DFT results

HfCo2Al5 (space group I4/mmm), (100) surface, 3.9 Å film by r2SCAN meta-GGA => surface energy 2.25 J/m2
Mn3FeBC3 (space group #6) by r2SCAN meta-GGA => bulk modulus 181 GPa
ScCoNiGe2 (space group #119) by DFT (PBEsol) => energy of formation -0.60 eV/atom
Pd2Al (space group #62) by vdW-DF2 => density of states within about 0.4 eV of the Fermi level 0.347 states/eV per atom
In2B5N7 (space group #8) by r2SCAN meta-GGA => calculated widest gap near the Fermi level 0.853 eV, calculated gap between filled and empty levels 0.853 eV
ZnAl3 (space group P4/mmm), (110) surface, 4.0 Å film by DFT (PBEsol) => work function 4.40 eV
Cd2Si2SbAs3 (space group #5) by SevenNet-l3i5 (machine-learned potential) => bulk modulus 51 GPa
ScMnPt2 (space group #123), neutral antisite manganese on the scandium sublattice, 32-atom cell, chemical potentials of the pure elements by r2SCAN meta-GGA => defect formation energy 1.40 eV
Na5MoNO4 (space group #63) by HSE06 hybrid DFT => lattice constant a 9.803 Å, lattice constant b 5.773 Å, lattice constant c 10.67 Å
Cd6ZnTe7 (space group #160), neutral interstitial oxygen atom, 42-atom cell, chemical potentials of the pure elements by HSE06 hybrid DFT => defect formation energy -0.52 eV
FeF2 (iron(II) fluoride) (space group #60), (010) face, 11.5 Å thick film by DFT (PBEsol) (remark: not the ground state) => net moment 1.33 μB/atom
MgFe2O4 (space group P2/m), Sn substituting for Fe, 1 in 8 by r2SCAN meta-GGA => net spin moment of the cell 4 μB, largest spin moment on one atom 3.686 μB
ilmenite-type zinc metastannate (space group #148), substitutional cobalt impurity at the zinc site, with 7.14% cobalt by SCAN0 => calculated widest gap near the Fermi level 4.020 eV, calculated gap between filled and empty levels 4.020 eV, net spin moment of the cell 3 μB, largest spin moment on one atom 2.785 μB; vs expt.: undoped ZnSnO3 (R-3): band gap 3.7 eV (powder, optical absorption)
UNI (space group #129), freestanding sheet, layer count 2 by rVV10 => cleavage energy 0.37 J/m2
Lu4AlGa3C4 (space group Cm) by r2SCAN+SOC => density of states within about 0.4 eV of the Fermi level 0.114 states/eV per atom
CaIn2Te3S (space group #5) by DFT (PBEsol) => calculated band gap 0.93 eV
Cd3Zn2SSe4 (space group #160), (11-20) face, 8.3 Å thick film by optPBE-vdW => electron affinity 4.43 eV
CaMgAuIn (space group #36) by DFT-LDA (remark: doubtful: it includes the strain energy of another functional's geometry) => energy of formation -0.62 eV/atom
In8PAs6Sb (space group #25), neutral indium monovacancy (next to 2 As, 1 P and 1 Sb), 32-atom cell, chemical potentials of the pure elements by BEEF-vdW (remark: doubtful: it includes the strain energy of another functional's geometry) => defect formation energy 1.55 eV
Sc12FeRu17Sn6 (space group P-31m) by r2SCAN meta-GGA => density of states within about 0.4 eV of the Fermi level 0.633 states/eV per atom, spin polarisation near the Fermi level -2.44 %, largest spin moment on one atom 2.835 μB
BeSnPAs (space group #24), substitutional bismuth impurity at the tin site, 1 out of 10 by r2SCAN meta-GGA => lattice constant a 5.527 Å, lattice constant b 5.528 Å, lattice constant c 11.11 Å, mean distance from the doped site to its 4 nearest neighbours 2.728 Å, change in volume per atom 0.923 %
Cd2OS (space group #36), neutral sulfur monovacancy, 32-atom cell, chemical potentials of the pure elements by SCAN+rVV10 (remark: doubtful: it includes the strain energy of another functional's geometry) => defect formation energy 2.22 eV
Hf3Rh2NiInAl2 (space group #8) by HSE06 hybrid DFT => density of states within about 0.4 eV of the Fermi level 0.353 states/eV per atom
SnGe2 (space group #141), (001) face, slab thickness 18.0 Å, H-passivated by DFT-LDA => ionization energy 4.13 eV
YHfCo4 (space group #216) by r2SCAN meta-GGA => density of states within about 0.4 eV of the Fermi level 0.779 states/eV per atom, spin polarisation near the Fermi level -35.37 %, largest spin moment on one atom 1.293 μB
Mg2Au4AgAl (space group #166) by PET-MAD-S 1.6 (machine-learned potential) => volume 17.1 Å³/atom
TlI3 (thallium triiodide) (space group #62), (010) face, 15.5 Å thick film by SOGGA => ionization energy 5.96 eV
Hf3TaN4 (space group Pmm2), Zr substituting for Hf (site 2 of 3), 1 in 12 by PET-OMat-S (machine-learned potential) => substitution energy -0.02 eV
Ba2YZrO6 (space group #12), neutral antisite zirconium on the barium sublattice, 30-atom host supercell by TASK => density of states within about 0.4 eV of the Fermi level 0.579 states/eV per atom
Co4PdPt5Ni2 (space group #1) by HSE06 hybrid DFT (remark: doubtful: it includes the strain energy of another functional's geometry) => energy of formation -0.32 eV/atom
Sc2InS (space group #166), (11-20) face, 3.5 Å thick film by HISS => density of states within about 0.2 eV of the Fermi level 0.544 states/eV per atom
Pt3Ag2 (space group #1), neutral silver monovacancy (site 2 of 4), Pt-rich environment, 30 atoms per supercell by SevenNet-l3i5 (machine-learned potential) => defect formation energy 0.97 eV